Calculated properties

c-boron arsenide by GFN1-xTB (tight binding) (remark: without LO-TO splitting) → highest optical phonon frequency at Γ 703 1/cm [lab value: highest zone-centre phonon = 698 cm⁻¹ (zinc blende, single crystal, 294 K, Raman spectroscopy)]
GaInSe2Te (space group R3m, rhombohedral) by PBE+D3(BJ) → mean atomic volume 24.5 Å³ per atom